Calculated properties

When Sc5Pt4Sn (#123) is calculated with r2SCAN, the lattice parameter along the a axis is 3.269 Å, the c-axis length is 17.65 Å, the calculated density is 9.889 g/cm3, the nearest-neighbor distance averaged over all atoms is 2.875 Å, the smallest first-neighbour distance of scandium is 2.838 Å and the longest center-to-vertex distance in the Sc coordination polyhedron is 3.304 Å.
In the lab, SrHfO3 (orthorhombic perovskite, Pnma) shows a static permittivity of 26.2 (300 K, parallel-plate capacitance). We ran PBEsol on tetragonal SrHfO3 (I4/mcm) and found that its total (electronic + ionic) dielectric constant is 35.
When C10H10F4N2Zn (#14) is calculated with OFR2 (remark: doubtful: it includes the strain energy of another functional's geometry), the formation energy from the elements is -0.5 eV/atom.
We ran r2SCAN on In2Sc3Ga2P7 (#107) and found that its computed band gap is 0.0 eV.
When BaBi2O4 (#166) is calculated with MACE-MPA-0+D3(BJ) (machine-learned potential), the bulk modulus K is 58 GPa.
When IrCo2Ni2 (#85) is calculated with PBEsol (remark: doubtful: two programs disagree under PBEsol), the magnetization M is 0.7 μB/atom.
We ran r2SCAN+rVV10+SOC on Mg4Pt2PdAg (#166) and found that its V/N is 16 Å³/atom.
In experiments on unstrained Ag3Sn (Cu3Ti type (oP8), Pmmn), the density is 9.93 g/cm³. When Ag3Sn (#194) (-1.6% biaxial strain in the (10-10) plane) is calculated with r2SCAN, the c-axis length is 4.707 Å, the calculated density is 9.840 g/cm3, the nearest-neighbor distance averaged over all atoms is 2.918 Å, the smallest first-neighbour distance of tin is 2.949 Å, the longest center-to-vertex distance in the Sn coordination polyhedron is 3.055 Å and the strain along the (10-10) plane normal is 2.116 %.
In the lab, unstrained UBiTe (P4/nmm) shows a saturation moment per atom of 0.7333 μB (single crystal, along c, 2 K, VSM magnetisation against field). We ran mBEEF on UBiTe (P4/nmm) (+2% biaxial strain in the (001) plane) and found that its magnetization M is 0.9 μB/atom.
We ran LDA on AgTePSe (R3m) (remark: doubtful: the gap is so narrow that the bands may be inverted) and found that its hole effective mass (harmonic mean over directions) is 0.054 m_0.
We ran HSE06 on UPtP2 (P4/nmm) and found that its magnetization M is 0.5 μB/atom.
When C6H2B2Cl2Se4 (#2) is calculated with HSE06+D3(BJ), the electron effective mass is 1.19 m_0.
We ran BEEF-vdW on Sn2Hg2SSeTe2 (#160) and found that its N(E) within ~0.2 eV of EF is 0.229 states/eV per atom.
We ran r2SCAN on Ti2Co3Ag2 (#160) and found that its calculated density is 8.000 g/cm3, its nearest-neighbor distance averaged over all atoms is 2.636 Å, its lattice parameter along the a axis is 2.775 Å, its c-axis length is 45.58 Å and its average of the 12 shortest interatomic distances from the Ag site is 2.792 Å.
We ran SevenNet-l3i5 (machine-learned potential) on Hf4MgC2As (#187) (-0.8% uniaxial strain along [0001]) and found that its V/N is 17 Å³/atom.
When Zr2SiC (#194) (-0.5% biaxial strain in the (0001) plane) is calculated with r2SCAN, the V/N is 16 Å³/atom.